DFT results

monoclinic TiHfC2 (space group C2/m, monoclinic) (under biaxial strain of +2.4% in the (100) plane) was studied in DFT (r2SCAN) (remark: doubtful), where its E(ε) − E(0) equals 21.30 meV per atom.
Within DFT-PBEsol, WMo2GeSi5 (space group Cm) (-3.6% uniaxial strain along [010]) is found to have a density of states within about 0.2 eV of the Fermi energy of 0.105 states/eV per atom, an E(ε) − E(0) of 26.18 meV per atom and a σ_uniaxial (tensile > 0) of -17.50 GPa.
Within DFT-PBEsol, hexagonal Fe2Y (space group P63/mmc, hexagonal) (under biaxial strain of +2.25% in the (0001) plane) is found to have a lattice strain perpendicular to the (0001) planes of -1.717 %.
Within PET-OMat-S (machine-learned potential), monoclinic Sn2GeC (space group Pm, monoclinic) is found to have a formation enthalpy of 0.5 eV atom⁻¹.
Within DFT-PBEsol, rhombohedral ZnMg3Si2O8 (space group R-3m, rhombohedral) (under biaxial strain of +0.8% in the (0001) plane) is found to have a calculated lowest direct band-gap energy E_dir of 3.293 eV.
Ge5SnN8 (space group Pm) (+0.5% biaxial strain in the (100) plane) was studied in DFT-PBEsol, where its conduction-band effective mass equals 0.19 m_e.
tetragonal CsBrF (space group I4/mmm, tetragonal) (under biaxial strain of -0.75% in the (001) plane) was studied in PET-OMAD-S (machine-learned potential), where its E(ε) − E(0) equals 0.407 meV per atom and its average in-plane normal stress (+ tensile, − compressive) equals -0.292 GPa.
Within PET-OMat-S (machine-learned potential), monoclinic HfGe4SiN8 (space group C2/m, monoclinic) is found to have a softest optical mode frequency at q = 0 (negative if unstable) of 79.47 cm⁻¹.
Within PET-MAD-S 1.6 (machine-learned potential), an isolated sheet of GaSbSe2Te (remark: without LO-TO splitting) is found to have a highest phonon wavenumber at q = 0 (without LO–TO splitting) of 219 cm⁻¹.
Within DFT (LDA), V6PN2 (space group P-31m) (P-31m order with 67% unlike pairs) is found to have a calculated density of 5.934 g/cm³ and a mean distance to the closest neighbouring atom of 1.990 Å.
Within GFN1-xTB (tight binding), trigonal MoWS2Se2 (space group P3m1, trigonal) (under biaxial strain of +1.2% in the (0001) plane) is found to have a calculated lowest direct band-gap energy E_dir of 1.118 eV. Experimentally, MoWS2Se2 (alloy, P63/mmc) has an optical gap of 1.74 eV (nanostructure, UV-Vis absorbance).
CaNiSi2O6 (space group C2/c) was studied in DFT-PBE, where its V/N equals 11 Å3/atom. When it is measured, the volume is 10.89 Å³/atom (diffraction).
NbNiSi (space group F-43m) was studied in DFT-PBEsol, where its V/N equals 15 Å3/atom.
Within MACE-MPA-0 (machine-learned potential), tetragonal CFTSe (space group I-42m, tetragonal) (under uniaxial strain of -0.5% in the [110] direction) is found to have a V/N of 24 Å3/atom.
monoclinic VCaAsO6 (space group Cm, monoclinic) (under biaxial strain of -0.5% in the (001) plane) was studied in DFT-PBEsol (remark: doubtful), where its direction-averaged hole mass m_h (harmonic mean) equals 5.932 m_e.
Within PBE0, FeSi-type cobalt monosilicide (under biaxial strain of +3% in the (001) plane) (remark: doubtful: the step to a band edge, which was taken from another method's bands, may not hold here) is found to have a calculated band gap of 0.8 eV.